Computed values

With DFT (PBEsol), we obtain for KRuO3 (P21/c) (remark: doubtful: the cell isn't fully relaxed) an average volume per atom of 19.6 Å³ per atom.
Calculations on Pd5Ag3 (Amm2) with EAM (force field) yield an average volume per atom of 15.5 Å³ per atom.
Calculations on V2FeS4 (C2/m) with PET-OMat-S (machine-learned potential) yield an average volume per atom of 14.4 Å³ per atom.
With r2SCAN+D3(BJ), we obtain for NbSe2Cl2 (P-1) an average volume per atom of 23.6 Å³ per atom. In experiments on NbSe2Cl2 (P-1), the volume is 23.68 Å³/atom (diffraction).
Calculations on CaMg2Tl4Al2 (C2/m) with DFT (r2SCAN) yield an average volume per atom of 24.7 Å³ per atom.
With DFT (r2SCAN), we obtain for MgSc7Rh2Ag6 (I4mm) an average volume per atom of 18.8 Å³ per atom.
With DFT (r2SCAN), we obtain for Ga5P2Sb3 (R3m) an average volume per atom of 25.3 Å³ per atom.
With SevenNet-l3i5 (machine-learned potential), we obtain for MnPt5P (P4/mmm) an average volume per atom of 15.3 Å³ per atom.
Calculations on AuClF (C2/c) with HSE06+D3(BJ) yield an average volume per atom of 19.8 Å³ per atom.
With DFT (PBEsol), we obtain for Ca6PdBi2 (P-62m) an average volume per atom of 30.2 Å³ per atom.
With MACE-MPA-0 (machine-learned potential), we obtain for La3FeAu (C2/m) an average volume per atom of 28.6 Å³ per atom.
With DFT (r2SCAN), we obtain for ordered Sn0.5Ge3.5C (I-4m2) an average volume per atom of 19.1 Å³ per atom.
With PET-MAD-S 1.6 (machine-learned potential), we obtain for Y2Sb (P4/nmm) an average volume per atom of 28.5 Å³ per atom.
Calculations on Nb4W5 (I4/mmm) with hybrid DFT (HSE06) yield an average volume per atom of 16.5 Å³ per atom.
Calculations on BaAsF (Cmcm) with DFT (r2SCAN) yield an average volume per atom of 24.0 Å³ per atom.
With PET-OMat-S (machine-learned potential), we obtain for CsFe2SbP (Cmcm) an average volume per atom of 24.3 Å³ per atom.